cubic SrCaPt (F$\bar{4}$3m) by r²SCAN => unit-cell parameter a 7.149 Å
cubic Ni$_3$Si (Pm$\bar{3}$m), substitutional Re on the Si site (Re$_{\mathrm{Si}}$), 1 out of 8 by r²SCAN => unit-cell parameter a 3.481 Å, average distance from the impurity site to the 12 nearest atoms 2.473 Å, change in cell volume per atom 1.434 %
rhombohedral CdB$_2$GeO$_6$ (R$\bar{3}$), substitutional Si on the B site (Si$_{\mathrm{B}}$), 1 out of 8 by r²SCAN => unit-cell parameter a 4.736 Å, length of lattice vector c 15.54 Å, average distance from the impurity site to the 3 nearest atoms 1.668 Å, change in cell volume per atom 3.807 %
orthorhombic HoNiGe$_2$ (Cmcm) by PBEsol => unit-cell parameter a 4.089 Å, b-axis lattice constant 16.66 Å, length of lattice vector c 4.071 Å, theoretical density 8.835 g/cm3, average nearest-neighbor distance 2.494 Å, shortest interatomic distance d$_{min}$ 2.269 Å
tetragonal GaSn$_2$Sb (I$\bar{4}$2d) by r²SCAN => unit-cell parameter a 6.360 Å, length of lattice vector c 12.79 Å, theoretical density 5.508 g/cm3, average nearest-neighbor distance 2.707 Å, shortest interatomic distance d$_{min}$ 2.651 Å
ZnIn6GeN8 (Pm), Al substituting for In (site 6 of 6), 1 in 12 by r²SCAN => unit-cell parameter a 6.000 Å, b-axis lattice constant 3.414 Å, length of lattice vector c 11.12 Å, average distance from the impurity site to the 4 nearest atoms 1.931 Å, change in cell volume per atom -2.687 %
Au3Ag7 (P-1), Ni substituting for Au (next to 10 Ag and 2 Au), 1 in 9 by r²SCAN => unit-cell parameter a 4.106 Å, b-axis lattice constant 5.767 Å, length of lattice vector c 7.630 Å, average distance from the impurity site to the 12 nearest atoms 2.839 Å, change in cell volume per atom -1.344 %
tetragonal HfRh$_4$Zn$_2$Si (P4/mmm), substitutional As on the Si site (As$_{\mathrm{Si}}$), 1 out of 4 by r²SCAN => unit-cell parameter a 4.169 Å, length of lattice vector c 6.458 Å, average distance from the impurity site to the 8 nearest atoms 2.566 Å, change in cell volume per atom 0.828 %
trigonal La$_2$Pd$_3$NiGa$_2$ (P3m1) by r²SCAN => unit-cell parameter a 4.365 Å, length of lattice vector c 9.741 Å
rhombohedral NbW$_3$Al$_2$N$_6$ (R3) by r²SCAN => unit-cell parameter a 5.226 Å, length of lattice vector c 17.54 Å
trigonal Sn$_3$PtS$_6$Se$_2$ (P3m1), substitutional As on the Se site (As$_{\mathrm{Se}}$) (next to 3 Pt), 1 out of 6 by r2SCAN+D3(BJ) => unit-cell parameter a 3.686 Å, length of lattice vector c 23.07 Å, average distance from the impurity site to the 3 nearest atoms 2.438 Å, change in cell volume per atom -0.930 %
monoclinic CaGe$_2$O$_5$, substitutional P on the Ge site (P$_{\mathrm{Ge}}$) (6-fold site), 1 out of 8 by r²SCAN => unit-cell parameter a 6.522 Å, b-axis lattice constant 8.792 Å, length of lattice vector c 6.887 Å, average distance from the impurity site to the 6 nearest atoms 1.754 Å, change in cell volume per atom -0.692 %
Pb4S2SeTe (Pm) by r2SCAN+rVV10 => unit-cell parameter a 4.402 Å, b-axis lattice constant 4.340 Å, length of lattice vector c 12.32 Å
monoclinic ordered Sn$_{0.1}$Si$_{0.9}$ (Cm), substitutional In on the Si site (In$_{\mathrm{Si}}$) (site 4 of 5), 1 out of 45 by r²SCAN => unit-cell parameter a 6.829 Å, b-axis lattice constant 19.71 Å, length of lattice vector c 3.931 Å, average distance from the impurity site to the 4 nearest atoms 2.584 Å, change in cell volume per atom 1.025 %
α-Si3N4 (P31c), Pd substituting for Si (site 1 of 2), 1 in 12 by HSE06 => unit-cell parameter a 7.768 Å, length of lattice vector c 5.642 Å, average distance from the impurity site to the 4 nearest atoms 1.969 Å, change in cell volume per atom 2.553 %
orthorhombic BaAl$_4$S$_7$ (Pmn2$_1$), substitutional P on the S site (P$_{\mathrm{S}}$) (site 3 of 4), 1 out of 14 by HSE06 => unit-cell parameter a 14.90 Å, b-axis lattice constant 6.282 Å, length of lattice vector c 5.957 Å, average distance from the impurity site to the 2 nearest atoms 2.317 Å, change in cell volume per atom 0.425 %
GeSi3 (P3m1), Sn substituting for Si (site 3 of 6), 1 in 24 by r²SCAN => unit-cell parameter a 3.892 Å, length of lattice vector c 12.86 Å, average distance from the impurity site to the 4 nearest atoms 2.525 Å, change in cell volume per atom 1.910 %
tetragonal Hf$_2$IrNi$_3$Si$_4$ (P$\bar{4}$m2), substitutional Co on the Ni site (Co$_{\mathrm{Ni}}$) (8-fold site), 1 out of 12 by r²SCAN => unit-cell parameter a 3.741 Å, length of lattice vector c 9.821 Å, average distance from the impurity site to the 8 nearest atoms 2.486 Å, change in cell volume per atom -0.043 %
Ti3Ru4Zn (R-3m) by r²SCAN => unit-cell parameter a 4.321 Å, length of lattice vector c 20.91 Å, theoretical density 9.037 g/cm3, average nearest-neighbor distance 2.583 Å, shortest interatomic distance d$_{min}$ 2.543 Å
orthorhombic SrZn$_2$InGa (Imm2) by r²SCAN => unit-cell parameter a 4.391 Å, b-axis lattice constant 4.392 Å, length of lattice vector c 11.33 Å, theoretical density 6.122 g/cm3, average nearest-neighbor distance 2.746 Å, shortest interatomic distance d$_{min}$ 2.499 Å
TiAu4 (I4/m), Hf substituting for Au, 4.17% Hf by r²SCAN => unit-cell parameter a 6.531 Å, length of lattice vector c 4.018 Å, average distance from the impurity site to the 12 nearest atoms 2.903 Å, change in cell volume per atom 1.089 %
alpha-CdP$_2$, substitutional Mg on the Cd site (Mg$_{\mathrm{Cd}}$), 1 out of 8 by HSE06 => unit-cell parameter a 9.926 Å, b-axis lattice constant 5.434 Å, length of lattice vector c 5.209 Å, average distance from the impurity site to the 4 nearest atoms 2.571 Å, change in cell volume per atom -0.213 %
La2Rh4AgAs3 (C222) by r²SCAN => unit-cell parameter a 5.952 Å, b-axis lattice constant 5.954 Å, length of lattice vector c 10.61 Å
monoclinic YCu$_6$Ga$_6$ (C2/m), substitutional Zn on the Ga site (Zn$_{\mathrm{Ga}}$) (site 3 of 3), 1 out of 12 by r²SCAN => unit-cell parameter a 9.861 Å, b-axis lattice constant 8.645 Å, length of lattice vector c 5.055 Å, average distance from the impurity site to the 6 nearest atoms 2.549 Å, change in cell volume per atom -0.336 %
rhombohedral Nb$_3$Ti$_5$C$_8$ (R3m) by r²SCAN => unit-cell parameter a 3.108 Å, length of lattice vector c 60.71 Å
trigonal HfTa$_2$NbN$_4$ (P3m1) by r²SCAN => unit-cell parameter a 2.992 Å, length of lattice vector c 11.17 Å
L21 VNi$_2$Al, substitutional Cu on the Ni site (Cu$_{\mathrm{Ni}}$), 1 out of 16 by r²SCAN => unit-cell parameter a 5.756 Å, average distance from the impurity site to the 8 nearest atoms 2.518 Å, change in cell volume per atom 0.392 %
wurtzite GaAs (P63mc) by HSE06 => unit-cell parameter a 4.005 Å, length of lattice vector c 6.600 Å [measured: a = 3.989, c = 6.564 Å (powder)]
In4NPAs2 (Pmm2) by r²SCAN => unit-cell parameter a 4.079 Å, b-axis lattice constant 8.231 Å, length of lattice vector c 5.728 Å
tetragonal U$_2$Rh$_2$In (P4/mbm) by PBEsol => unit-cell parameter a 7.542 Å, length of lattice vector c 3.478 Å [measured: a = 7.553 Å (X-ray diffraction)]
GaS (R-3m), Ti substituting for Ga, 12.5% Ti by r2SCAN+D3(BJ) => unit-cell parameter a 3.617 Å, length of lattice vector c 23.11 Å, average distance from the impurity site to the 4 nearest atoms 2.395 Å, change in cell volume per atom 1.075 %
zinc-blende CdS (F-43m), Ir substituting for Cd, 1 in 16 by HSE06 => unit-cell parameter a 5.860 Å, average distance from the impurity site to the 4 nearest atoms 2.392 Å, change in cell volume per atom -1.292 %